Calculated properties

* Cu₂InTe₂S [Cc, No. 9]: hybrid DFT (HSE06) computed energy band gap 0.00 eV
* La₉CSb₅O₄ [P4/n, No. 85]: hybrid DFT (HSE06) computed energy band gap 0.00 eV
* W2TeS3 [P-6m2]: hybrid DFT (HSE06) computed energy band gap 0.25 eV
* Pd₃(AsO₄)₂ [P1̄, No. 2]: hybrid DFT (HSE06) computed energy band gap 2.56 eV
* AgInSn₂Br₆ [R3, No. 146]: hybrid DFT (HSE06) computed energy band gap 2.39 eV
* CoRh₆Pt₅ [Immm, No. 71]: DFT (r2SCAN) computed energy band gap 0.00 eV
* Rb2PrErTe4 [P2/m]: hybrid DFT (HSE06) (remark: 4f levels left out) computed energy band gap 1.89 eV
* Mg2NiO3 [C2/m]: GW (G0W0@r2SCAN) computed energy band gap 5.45 eV
* AgFe₂GaTe₄ [I4̄2m, No. 121]: r2SCAN+rVV10 computed energy band gap 0.31 eV
* HgCdPCl2 [C2/m]: hybrid DFT (HSE06) computed energy band gap 2.92 eV
* Rb₂VBr₆ [Immm, No. 71]: hybrid DFT (HSE06) computed energy band gap 1.48 eV
* Rb2KTlF6 [C2/m]: hybrid DFT (HSE06) computed energy band gap 5.78 eV
* CsAuPaS3 [Cmcm]: hybrid DFT (HSE06) computed energy band gap 2.31 eV
* V₃O₃(PO₄)₂ [P2₁/c, No. 14]: hybrid DFT (HSE06) computed energy band gap 2.38 eV
* CeAg₃Br₈ [R3̄m, No. 166]: hybrid DFT (HSE06) computed energy band gap 0.00 eV
* half-Heusler NbIrGe: hybrid DFT (HSE06) computed energy band gap 1.30 eV
* Ti₆FeGa₂ [P6̄2m, No. 189]: DFT (r2SCAN) computed energy band gap 0.00 eV
* α-SnO [P4/nmm, No. 129]: GW (G0W0@HSE06) computed energy band gap 0.77 eV [observed: band gap 0.7 eV]
* Cu₆Ge₅ [C2/c, No. 15]: DFT (r2SCAN) computed energy band gap 0.00 eV
* NiGaTe [R-3m]: hybrid DFT (HSE06) computed energy band gap 0.00 eV
* C₂N₃S₃ [P2₁/c, No. 14]: hybrid DFT (HSE06) computed energy band gap 1.56 eV
* Bi2O(SO4)2 [P-1]: hybrid DFT (HSE06) computed energy band gap 5.20 eV
* Hg₂TeO₄ [C2/c, No. 15]: hybrid DFT (HSE06) computed energy band gap 2.62 eV
* LiUBr₆ [C2/c, No. 15]: hybrid DFT (HSE06) computed energy band gap 2.94 eV